DFT results

Within SCAN, HfNi (P31m, trigonal) (remark: doubtful: it includes the strain energy of another functional's geometry) is found to have a formation energy of -0.46 eV per atom. As measured, HfNi (Cmcm) has a formation enthalpy of -96.7 kJ/mol (by direct synthesis calorimetry). Within r2SCAN+rVV10, L10 CoPt (P4/mmm, tetragonal) is found to have a density of states within about 0.4 eV of the Fermi level of 0.829 states/eV per atom, a spin polarisation near the Fermi level of -64.22 % and a largest spin moment on one atom of 2.173 μB. Experimentally, it has an ordered moment of 1.7 μB (for Co, on a powder). S_P in PW3 (C2, monoclinic) (1 in 8) was studied in r²SCAN, where its density of states within about 0.4 eV of the Fermi level equals 0.575 states/eV per atom. EuIrSn2 (001) (Cmcm, orthorhombic) (11.2 Å film) was studied in r²SCAN, where its surface energy equals 0.96 J/m². The (100) surface of Fe2MnGeN (I4/mcm) (5.1 Å film) was studied in HSE06 (remark: not the ground state; doubtful: it includes the strain energy of another functional's geometry), where its surface energy equals 0.86 J/m². Within r²SCAN, the (110) surface of Au3Cu (Pmmm) (8.1 Å film) is found to have a work function of 4.98 eV. fluorite calcium fluoride (311) (4.9 Å film) was studied in PBEsol, where its ionization potential equals 6.62 eV. When CaF2 (Fm-3m) is measured, the ionisation energy is 11.96 eV (printed as work function, Fermi energy plus half the gap). Within LDA, Sc2BiO (P4/nmm) is found to have a theoretical band gap of 0.00 eV. Within HSE06, P_S (next to 2 Mo and 1 Ta) in a sheet of MoS2Se2Ta (1 in 12) is found to have a density of states within about 0.4 eV of the Fermi level of 0.277 states/eV per atom. Within r²SCAN, the (11-20) surface of HfZr2N (R-3m) (9.6 Å film) is found to have a mean distance to the nearest neighbour of 2.409 Å, a distance between the film's outermost nuclei of 8.043 Å and a shortest distance between two atoms of 2.078 Å. Within HSE06, CuNi3O14V4 (P1, triclinic) is found to have a theoretical band gap of 3.06 eV. Within r2SCAN+rVV10, RhMn3Se8 (P-3m1) is found to have a density of 6.099 g/cm³, a mean distance to the nearest neighbour of 2.480 Å, a lattice constant a of 7.174 Å, a lattice constant c of 5.495 Å and a mean distance from Mn to its 6 nearest neighbours of 2.480 Å. Within GAM, Al3As3InSb (11-20) (P3m1, trigonal) (6.2 Å film) (remark: doubtful: it includes the strain energy of another functional's geometry) is found to have a surface energy of 0.44 J/m². Within r2SCAN-L, Ca_Nb in 2H-niobium disulfide (1 in 8) (remark: doubtful: it includes the strain energy of another functional's geometry) is found to have a substitution energy of 1.45 eV. Within HSE12s, Ni3WZn2 (110) (P4/mmm, tetragonal) (3.8 Å film) (remark: doubtful: it includes the strain energy of another functional's geometry) is found to have a surface energy of 2.02 J/m². La2Mg (Cmcm, orthorhombic) was studied in HSE06 (remark: doubtful: it includes the strain energy of another functional's geometry), where its formation energy equals -0.11 eV per atom.